Simulation summary

wurtz-stannite CdLi2SiS4, point defect Li(Si); r2SCAN with HSE06 band edges; 0–0 transition energy for hole capture starting from charge state 0 1.99 eV; Franck–Condon shift for hole capture at charge 0 1.50 eV; average phonon energy ⟨ħω⟩ for hole trapping at a defect of charge 0 17 meV; lower-bound Huang-Rhys factor for capture of a hole by the defect with charge 0 88.7; classical energy barrier for hole capture by multiphonon emission at charge 0 0.04 eV
Ag2SiTe3 (Cc), Si vacancy, in the growth that favours it most; r2SCAN+rVV10 with HSE06 band edges; ΔHf (EF = E_VBM + Eg/2) 0.95 eV
hexagonal Sn5Rh6B2 (No. 189), (11-20)-oriented surface, top layer Sn, then 2 Sn and, on the other side, top layer Sn2B2, then 4 Rh; DFT-r2SCAN; mean surface energy γ 1.20 J/m²; mean tensile surface stress τ (in-plane average) 0.3 N/m
MgCdSn2As4 (I-4), (001) surface, ending in half a plane of As over MgSn, from the bulk band edges; r2SCAN+rVV10; CBM depth below vacuum 4.71 eV
4H-SiC, Si(C)–C(i) pair; DFT-HSE06 (remark: Si_C–C_i(+2) has rearranged away from the named sites); defect magnetic moment μ in the q = +2 state 0 μB
monoclinic CdMg2Te3 (No. 9), point defect Cd(Te), Wyckoff position 4a (0.37, 0.09, 0.12); DFT-HSE06; trap level Et − Ev (+/2+) 1.39 eV; trap depth Ec − Et (+/2+) 1.32 eV; trap level Et − Ev (0/+) 1.42 eV; trap depth Ec − Et (0/+) 1.29 eV; trap level Et − Ev (-/0) 2.33 eV; trap depth Ec − Et (-/0) 0.38 eV
orthorhombic Ta3N5; DFT-r2SCAN; atomic volume 12.8 A^3/atom [expt.: volume = 12.73 Å³/atom (diffraction)]
hexagonal AlCdGd3S7 (No. 173), (11-20)-oriented surface, top layer Gd, then GdS3, S, Gd and S, from the bulk band edges; DFT-HSE06; CBM depth below vacuum 1.85 eV